First-principles data

| Crystal | Symmetry | System | Method | Remark | Result | experimental value |
|---|---|---|---|---|---|---|
| BaBi2O4 (barium bismuth oxide) | C2/m, #12 | ε_biax = +1.2% in the (100) plane | rVV10 | without LO-TO splitting | top optical phonon 618 cm-1 | - |
| CoGe2 (cobalt germanide) | Pnnm, #58 | - | mBEEF | - | density of states within about 0.2 eV of the Fermi level 0.388 states/eV per atom | - |
| InGa2AlP4 (indium gallium aluminum phosphide) | P-42m, #111 | - | PBEsol | - | calculated smallest direct gap 1.362 eV | - |
| Ca-Zr-Ir compound CaZrIr2 | P4/mmm, #123 | - | optB88-vdW | doubtful | density of states within about 0.2 eV of the Fermi level 0.414 states/eV per atom; mean Fermi velocity 4.781 10⁵ m/s | - |
| K2PBr5 | I4mm, #107 | - | HSE06 | doubtful | hole mass (harmonic mean over directions) 1.659 m_e | - |
| Ba-Ca-Au compound Ba2CaAu | P4/mmm, #123 | - | HSE06 | - | lowest optical phonon at the zone centre (negative if imaginary) 44.95 cm⁻¹ | - |
| Hf2ZrTi3N6 (hafnium zirconium titanium nitride) | C2/m, #12 | uniaxial [100] strain of +0.8% | PBEsol | - | density of states within about 0.4 eV of the Fermi level 0.382 states/eV per atom; energy relative to the unstrained cell 0.799 meV/atom; uniaxial stress, positive in tension 3.077 GPa | - |
| Ca-Ir-Sn compound CaIrSn | P4/nmm, #129 | - | LDA | - | density of states within about 0.2 eV of the Fermi level 0.491 states/eV per atom | - |
| Nb-Rh-Al compound NbRh2Al | P4/mmm, #123 | - | LDA | - | density of states within about 0.2 eV of the Fermi level 0.526 states/eV per atom; mean Fermi velocity 5.828 10⁵ m/s | - |
| Si7C | Pmm2 | +1.2% uniaxial strain along [010] | mBEEF | - | volume 17.2 Å³/atom | - |
| Mg5ZnO6 (magnesium zinc oxide) | P-6m2, #187 | - | TASK | - | reflectance at 589 nm 5.233 %; refractive index at 589 nm 1.593; extinction coefficient at 589 nm 0.000; refractive index at 193 nm 1.727; extinction coefficient at 193 nm 0.145 | - |
| Au-Al compound Au2Al3 | P-3m1, #164 | - | r²SCAN+D3(BJ) | - | density of states within about 0.2 eV of the Fermi level 0.253 states/eV per atom; Drude plasma energy (mean over directions) 6.819 eV; Drude plasma energy (in the basal plane) 7.101 eV; Drude plasma energy (along c) 6.217 eV; resistivity times mean free path, ρλ (mean over directions) 11.82 10⁻¹⁶ Ω m²; resistivity times mean free path, ρλ (in the basal plane) 11.04 10⁻¹⁶ Ω m² | - |
| NaCrTiS4 (sodium chromium titanium sulfide) | Cm, #8 | external pressure of 10 GPa | HLE17 | - | net moment 0.43 μB/atom | - |
| InGa2P3 (indium gallium phosphide) | I-4m2, #119 | external pressure of 8 GPa | PBEsol | - | volume 20.0 Å³/atom | - |
| CaIn4Sb2 (calcium indium antimonide) | C2/m, #12 | - | r2SCAN | - | density of states within about 0.4 eV of the Fermi level 0.453 states/eV per atom; highest zone-centre vibration of the computed cell 180.4 cm⁻¹ | - |
| Al3P2Sb | P-4m2, #115 | - | PET-MAD-S 1.6+D3(BJ) (machine-learned potential) | without LO-TO splitting | top optical phonon 456 cm-1 | - |
| delafossite LaCuO2 | R-3m, #166 | - | DD-r²SCANH | - | calculated band gap 4.50 eV | - |
| Cs2Li2Cd2Te3Se | C2, #5 | - | PBEsol | - | volume 31.4 Å³/atom | - |
| TlVF6 (thallium vanadium fluoride) | R-3m, #166 | - | rVV10 | - | volume 15.3 Å³/atom | - |
| Cu-Ni compound Cu4Ni | C2/m, #12 | - | r2SCAN | - | phonon-limited resistivity at 300 K 2.3 μΩ cm | Cu0.8Ni0.2 (alloy, Fm-3m): resistivity = 26 μΩ cm (295 K, as received) |
| In3Ga3As4Bi2 | P3m1 | - | HSE06 | doubtful: it includes the strain energy of another functional's geometry | energy of formation -0.22 eV/atom | - |
| Cl | Cmce, #64 | external pressure of 2 GPa | HSE06+D3 | - | calculated smallest direct gap 4.271 eV | - |
| Cd3Hg2Se5 (cadmium mercury selenide) | I-4m2, #119 | - | r2SCAN | - | volume 29.1 Å³/atom | - |
| Ta2NiSi2 (tantalum nickel silicide) | Immm, #71 | - | PBEsol | - | density of states within about 0.2 eV of the Fermi level 0.248 states/eV per atom; shear modulus (Hill average) 139.0 GPa; Young's modulus (Hill average) 347.2 GPa; Poisson's ratio (Hill average) 0.249; longitudinal speed of sound in a polycrystal 6.030 km/s; transverse speed of sound in a polycrystal 3.484 km/s | - |
| La2AlSi2 (lanthanum aluminum silicide) | Immm, #71 | - | HISS | - | calculated band gap 0.00 eV | - |
| BaMgSe2 (barium magnesium selenide) | Cmcm, #63 | at the lattice parameters of BaMgS2 | HSE06 | without LO-TO splitting | top optical phonon 369 cm-1 | - |
| CdZnSe2 | I-42d | - | r2SCAN | - | volume 25.6 Å³/atom | - |
| Sr2BaBN3 | P4/mmm, #123 | - | WC | - | volume 18.7 Å³/atom | - |
| Ti2BTe | R-3m, #166 | - | PET-OMat-S (machine-learned potential) | - | lowest optical phonon at the zone centre (negative if imaginary) 123.3 cm⁻¹ | - |
| ScAg3As2O8 | C2/m, #12 | +3% strain along [010], no Poisson relaxation | PBEsol | - | energy relative to the unstrained cell 5.298 meV/atom; uniaxial stress, positive in tension 4.181 GPa | - |
| AgP3O6 | P2/m, #10 | - | HSE06 | - | calculated smallest direct gap 2.802 eV; hole mass (harmonic mean over directions) 1.177 m_e | - |
| hexagonal GaTe | P6_3/mmc, #194 | - | r²SCAN+D3(BJ) | - | lowest optical phonon at the zone centre (negative if imaginary) 17.38 cm⁻¹; mean lattice thermal conductivity at 300 K 11.22 W/(m K); lattice thermal conductivity across the c axis at 300 K 16.28 W/(m K); mean lattice thermal conductivity at 300 K with a single isotope of each element 11.79 W/(m K) | GaTe (C2/m): thermal conductivity = 8 W/(m K) (single crystal, 300 K, laser flash) |